| Formula | Space group | Theory | Result | experimental value |
|---|---|---|---|---|
| CeIrPb | P6̄2m, no. 189 | DFT-r2SCAN | bulk modulus K 104 GPa | - |
| Li3TlF6 | R3 | DFT-r2SCAN | formation energy per atom -2.69 eV/atom | - |
| SrCaAl₄O₈ | Imm2, no. 44 | DD-r²SCANH with spin-orbit coupling | DD-r2SCANH minimum direct gap minus fundamental gap 0.31 eV | - |
| delta-AlO(OH) | Pmn2₁, no. 31 | DFT-PBE | modulus of rigidity (G) 130 GPa; Young's modulus (Y) 302 GPa | shear modulus 145.2 GPa (single crystal, Brillouin scattering) |